Compound & Space group & Case & observed & Functional & Result \\
\hline
monoclinic Sr₃Ge₂As₄ & P2₁/c, No. 14 & (001) in-plane biaxial strain of -2% & Sr3Ge2As4 (P21/c): a = 7.625, b = 18.514, c = 7.47 Å (diffraction structure determination, on the paper's own axes) & PBEsol & a-axis lattice constant 7.441 Å; lattice constant b 18.05 Å; c-axis lattice parameter 7.536 Å; D_calc 4.976 g/cm^3; average nearest-neighbour interatomic distance 2.654 Å; shortest Sr nearest-neighbour distance 3.077 Å \\
orthorhombic Ni₄Ta₃B₇ & Cmcm, No. 63 & - & - & PBE & a-axis lattice constant 3.241 Å; lattice constant b 18.26 Å; c-axis lattice parameter 8.872 Å \\
trigonal Zr₄SSe₆Te & P3m1, No. 156 & - & - & PBE+D3(BJ) & a-axis lattice constant 3.732 Å; c-axis lattice parameter 24.36 Å; D_calc 5.642 g/cm^3; average nearest-neighbour interatomic distance 2.679 Å; shortest S nearest-neighbour distance 2.560 Å; distance from sulfur to the furthest atom in its first coordination sphere 2.560 Å \\
Sn2Si3Ge5 & R3m & - & - & PBE & a-axis lattice constant 4.132 Å; c-axis lattice parameter 50.83 Å; D_calc 4.539 g/cm^3; average nearest-neighbour interatomic distance 2.475 Å; shortest Ge nearest-neighbour distance 2.436 Å; distance from germanium to the furthest atom in its first coordination sphere 2.598 Å \\
TiNb2MoN4 & P-3m1 & - & - & PBEsol & a-axis lattice constant 2.896 Å; c-axis lattice parameter 11.19 Å; D_calc 7.875 g/cm^3; average nearest-neighbour interatomic distance 2.175 Å; shortest Nb nearest-neighbour distance 2.190 Å; distance from niobium to the furthest atom in its first coordination sphere 2.193 Å \\
TiMoS3Se & P3m1 & -0.5% uniaxial strain along [11-20] & - & PBE+D3(BJ) & a-axis lattice constant 3.248 Å; c-axis lattice parameter 12.08 Å; D_calc 4.813 g/cm^3; average nearest-neighbour interatomic distance 2.426 Å; shortest Se nearest-neighbour distance 2.544 Å; distance from selenium to the furthest atom in its first coordination sphere 2.545 Å \\
monoclinic ZrCl₄ & P2/c, No. 13 & - & a = 6.361, b = 7.407, c = 6.256 Å (X-ray diffraction, on the paper's own axes), density = 2.8 g/cm³ (monoclinic) & PBE+D3(BJ) & a-axis lattice constant 6.325 Å; lattice constant b 7.407 Å; c-axis lattice parameter 6.208 Å; D_calc 2.808 g/cm^3; average nearest-neighbour interatomic distance 2.395 Å; lattice angle β of the conventional cell 108.7 ° \\
monoclinic Co₈Si₃Ge & Pm, No. 6 & - & - & PBE & a-axis lattice constant 4.931 Å; lattice constant b 3.736 Å; c-axis lattice parameter 7.088 Å; D_calc 7.991 g/cm^3; average nearest-neighbour interatomic distance 2.318 Å; lattice angle β of the conventional cell 90.17 ° \\
sphalerite (ZnS) & - & (111) in-plane biaxial strain of +1% & unstrained ZnS (cubic, F-43m): a = 5.41 Å (300 K); unstrained ZnS (α, cubic, F-43m): density = 4.09 g/cm³ (293 K) & r²SCAN & a-axis lattice constant 5.412 Å; D_calc 4.084 g/cm^3; average nearest-neighbour interatomic distance 2.336 Å; shortest Zn nearest-neighbour distance 2.336 Å; distance from zinc to the furthest atom in its first coordination sphere 2.346 Å; out-of-plane strain ε⊥ for the (111) orientation -0.633 % \\
trigonal TiZrS₂Se₂ & P3m1, No. 156 & (0001) in-plane biaxial strain of -3% & - & PBE+D3(BJ) & a-axis lattice constant 3.456 Å; c-axis lattice parameter 11.74 Å; D_calc 4.941 g/cm^3; average nearest-neighbour interatomic distance 2.507 Å; shortest Zr nearest-neighbour distance 2.507 Å; distance from zirconium to the furthest atom in its first coordination sphere 2.653 Å \\
tetragonal Sn₃ZnO₄ & P4mm, No. 99 & at p = 1 GPa & - & rev-vdW-DF2 & a-axis lattice constant 3.859 Å; c-axis lattice parameter 9.115 Å; D_calc 5.939 g/cm^3; average nearest-neighbour interatomic distance 2.153 Å \\
rhombohedral RbO₃Cl & R3m, No. 160 & - & a = 6.089, c = 8.174 Å, density = 3.19 g/cm³ (298 K) & PBE & a-axis lattice constant 6.067 Å; D_calc 2.865 g/cm^3; average nearest-neighbour interatomic distance 1.821 Å; shortest Rb nearest-neighbour distance 3.061 Å; distance from rubidium to the furthest atom in its first coordination sphere 3.169 Å \\
trigonal Ge₂As₂Te₅ & P3̄m1, No. 164 & (0001) in-plane biaxial strain of -1% & unstrained Ge2As2Te5 (trigonal, P-3m1): a = 4.084, c = 17.01 Å, density = 6.3 g/cm³ (X-ray density) & rev-vdW-DF2 & a-axis lattice constant 4.112 Å; c-axis lattice parameter 16.84 Å; D_calc 6.285 g/cm^3; average nearest-neighbour interatomic distance 2.904 Å; shortest Te nearest-neighbour distance 2.849 Å; distance from tellurium to the furthest atom in its first coordination sphere 3.023 Å \\
Ti2WAl5 & Pmm2 & - & - & PBEsol & a-axis lattice constant 3.833 Å; lattice constant b 4.049 Å; c-axis lattice parameter 7.929 Å; D_calc 5.592 g/cm^3; average nearest-neighbour interatomic distance 2.701 Å; shortest Al nearest-neighbour distance 2.667 Å \\
monoclinic Sn₄Ge₃Si₅ & Cm, No. 8 & at p = 6 GPa & - & PBEsol & a-axis lattice constant 9.820 Å; lattice constant b 4.060 Å; c-axis lattice parameter 15.51 Å; D_calc 4.715 g/cm^3; average nearest-neighbour interatomic distance 2.405 Å; shortest Si nearest-neighbour distance 2.346 Å \\
monoclinic AlScO₃ & Cm, No. 8 & (100) in-plane biaxial strain of -1.5% & unstrained AlScO3 (perovskite, Pnma): density = 4.28 g/cm³ & PBEsol & a-axis lattice constant 12.74 Å; lattice constant b 3.063 Å; c-axis lattice parameter 5.825 Å; D_calc 3.635 g/cm^3; average nearest-neighbour interatomic distance 1.860 Å; shortest Al nearest-neighbour distance 1.788 Å \\